Compound  Symmetry  Case  Theory  Remark  Result  experimental value
Zr5CuSn3  P6_3/mcm, no. 193  -  r²SCAN  -  mean atomic volume 21.1 Å³ per atom  -
NbVO5  Cm, no. 8  [010]–[100] shear strain: +6.75%  PBE+U  -  hole effective mass mh* harmonically averaged over directions 2.067 m₀; strain energy per atom 4.569 meV per atom; shear stress component 1.641 GPa  -
BaCaHfZrO6  I-4, no. 82  -  PBEsol  -  formation energy -3.36 eV/atom  -
Ni2GeSi  P2_1/m, no. 11  -  SevenNet-0 (machine-learned potential)  -  mean atomic volume 12.9 Å³ per atom  -
rock-salt SiC  -  -  rSCAN  -  electronic density of states near the Fermi level (within about 0.2 eV) 0.121 states/eV per atom  -
Sc2PbSe4  Pnma  -  PBE  -  ρ 5.794 g/cc; mean NN distance 2.760 Å; a 12.41 Å; lattice parameter b 3.941 Å; c-axis length 14.37 Å; average nearest-neighbor distance at the 3-coordinate Se site 2.729 Å  Sc2PbSe4 (orthorhombic): density 5.9808 g/cm³ (calculated from lattice parameters, X-ray diffraction)
Ti5TaO10  Amm2  -  PBE  doubtful: it includes the strain energy of another functional's geometry  formation energy -2.84 eV/atom  -
In5PAs4  Cm, no. 8  biaxial ε∥ = -3%, (001) plane  PBEsol  -  mean atomic volume 26.8 Å³ per atom  -
ReFe2Si  Fm-3m, no. 225  -  PBEsol  without LO-TO splitting  maximum zone-center phonon frequency (no LO-TO splitting) 302 cm^-1  -
L11 CuPt  R-3m  on the lattice of NiPt  MS2  -  average vF 7.639 10⁵ m/s  -
RbMgLaMoO6  F-43m, no. 216  -  PET-OMat-S+D3(BJ) (machine-learned potential)  -  wavenumber of the lowest-lying optical phonon at the Brillouin zone centre (negative if imaginary) -169.7 cm^-1  -
Fe2Ru3Ni3  Pmmm, no. 47  uniaxial [010] strain of +2.4%  PBE  -  electronic density of states near the Fermi level (within about 0.2 eV) 1.112 states/eV per atom; degree of spin polarisation around EF 1.58 %; max. atomic spin moment ms 2.388 Bohr magnetons  -
Bi2O2Se  I4/mmm, no. 139  uniaxial [001] strain of -3%  PET-OMAD-S (machine-learned potential)  -  mean atomic volume 17.8 Å³ per atom  unstrained Bi2O2Se (I4/mmm): volume 18.49 Å³/atom (diffraction)
MnZn5O6  P3m1  +3% uniaxial strain along [11-20]  PET-OMat-S (machine-learned potential)  -  mean atomic volume 12.8 Å³ per atom  -
TiO2  Pnma  -1.5% biaxial strain in the (001) plane  PBE  -  mean atomic volume 16.8 Å³ per atom  unstrained TiO2 (P42/mnm): volume 10.40 Å³/atom (diffraction)
Mo4S7Se  P3m1, no. 156  2 GPa  MACE-MPA-0+D3(BJ) (machine-learned potential)  -  mean atomic volume 17.6 Å³ per atom  -
GeTe  P6_3/mmc, no. 194  -  rev-vdW-DF2  -  ΔE relative to the B1 phase 54.20 meV per atom  -
In5PAs3Sb  R3m, no. 160  -  SevenNet-l3i5 (machine-learned potential)  without LO-TO splitting  maximum zone-center phonon frequency (no LO-TO splitting) 302 cm^-1  -
rock-salt NaBr  Fm-3m  -  r²SCAN  -  mean atomic volume 26.2 Å³ per atom  volume 26.64 Å³/atom (diffraction)
NiCuSn2  P-6m2, no. 187  -  TPSS  -  calculated Eg 0.00 eV  -
Ga2CS  P3m1, no. 156  biaxial ε∥ = +2.4%, (10-10) plane  PET-MAD-S 1.6 (machine-learned potential)  without LO-TO splitting  maximum zone-center phonon frequency (no LO-TO splitting) 624 cm^-1  -
DyFeAl  Amm2, no. 38  -  PBE  -  formation energy -0.30 eV/atom  -
cubic AlLaO3  Pm-3m, no. 221  -  PBEsol  -  mean atomic volume 10.7 Å³ per atom  volume 11.08 Å³/atom (diffraction)
SnPbSeTe  P4/mmm  -3% uniaxial strain along [001]  rev-vdW-DF2  -  strain energy per atom 11.43 meV per atom; σ (uniaxial, tension positive) -4.021 GPa  -